DFT results

HSE gives CeO7RbTa2 (P4/mmm) a maximum absolute site-projected moment within Ce spheres of 0.96 μB. HSE gives Ca4O6Rh (R-3c) a maximum absolute site-projected moment within Rh spheres of 0.58 μB. HSE gives SrV4O8 (C2/m) a maximum absolute site-projected moment within V spheres of 1.47 μB. HSE predicts that Cl4Cs2I2Mo (I4/mmm) has a maximum absolute site-projected moment within Mo spheres of 1.38 μB. HSE gives FeMg2O4 (Cmmm) a maximum absolute site-projected moment within Fe spheres of 1.91 μB. HSE gives Br4Cs2I2V (I4/mmm) a maximum absolute site-projected moment within V spheres of 1.07 μB. HSE predicts that PbFe(TeO3)2 (C2/c) has a maximum absolute site-projected moment within Fe spheres of 3.33 μB. HSE gives CuO14S2Te2Y2 (P-1) a maximum absolute site-projected moment within Cu spheres of 0.76 μB. HSE gives ferrous hydroxychloride (Fe2(OH)3Cl) (C2/m) a maximum absolute site-projected moment within Fe spheres of 3.48 μB. HSE gives Br8CoFe2Rb (P1) a maximum absolute site-projected moment within Fe spheres of 3.91 μB, a maximum absolute site-projected moment within Co spheres of 2.63 μB and a maximum absolute site-projected moment within Br spheres of 0.16 μB. HSE gives Cl6NaRb2Ti (C2/m) a maximum absolute site-projected moment within Ti spheres of 0.82 μB. HSE gives Cu4O17P4SrTi (P4212) a maximum absolute site-projected moment within Cu spheres of 0.77 μB. HSE predicts that MgMn2O12Si4 (C2) has a maximum absolute site-projected moment within Mn spheres of 3.33 μB. HSE gives YCrF7 (P21/c) a maximum absolute site-projected moment within Cr spheres of 1.63 μB. HSE gives CrO12P3SrTi (R3c) a maximum absolute site-projected moment within Cr spheres of 2.43 μB. HSE predicts that LiMnO4Ti (C2/c) has a maximum absolute site-projected moment within Mn spheres of 3.31 μB. HSE gives RaCo(SO4)2 (P-1) a maximum absolute site-projected moment within Co spheres of 2.65 μB. HSE predicts that F9MnTl3Zn2 (P-3m1) has a maximum absolute site-projected moment within Mn spheres of 4.29 μB. HSE predicts that IrMnO6Rh (P-31c) has a maximum absolute site-projected moment within Mn spheres of 3.72 μB, a maximum absolute site-projected moment within Ir spheres of 0.93 μB, a maximum absolute site-projected moment within Rh spheres of 0.34 μB and a maximum absolute site-projected moment within O spheres of 0.24 μB. HSE predicts that Cl5CrTl2 (P4/mmm) has a maximum absolute site-projected moment within Cr spheres of 2.74 μB. HSE gives tetragonal La4310 a maximum absolute site-projected moment within Ni spheres of 1.42 μB. HSE predicts that Ba3Mn2O9Pt (R-3m) has a maximum absolute site-projected moment within Mn spheres of 2.63 μB. HSE gives Na3PaF7 (Cm) a maximum absolute site-projected moment within Pa spheres of 0.78 μB. HSE predicts that Cu3O12Te2Zn3 (I213) has a maximum absolute site-projected moment within Cu spheres of 0.76 μB. HSE predicts that Ca3CoMnO6 (C2/c) has a maximum absolute site-projected moment within Mn spheres of 2.60 μB and a maximum absolute site-projected moment within Co spheres of 2.58 μB. HSE predicts that RbCrSn2Cl8 (P-1) has a maximum absolute site-projected moment within Cr spheres of 2.75 μB. HSE predicts that BrClFeO2Pb2 (Cm) has a maximum absolute site-projected moment within Fe spheres of 3.30 μB. HSE predicts that silver(II) fluoride (AgF2) (Cmce) has a maximum absolute site-projected moment within Ag spheres of 0.60 μB. Experimentally, AgF2 (Pbca) has an ordered moment of 0.7 μB (for Ag). HSE gives Cd3F12Rb2Sc (R-3m) a maximum absolute site-projected moment within F spheres of 0.13 μB. HSE gives Pb5Cu2(CO3)(SO4)3(OH)6 (Pmn21) a maximum absolute site-projected moment within Cu spheres of 0.77 μB. HSE predicts that NaAg2UCl8 (P-1) has a maximum absolute site-projected moment within U spheres of 1.07 μB. HSE gives cupric oxide (CuO) (P42/mmc) a maximum absolute site-projected moment within Cu spheres of 0.71 μB. In the lab, CuO (C2/c) shows an ordered moment of 0.65 μB (for Cu).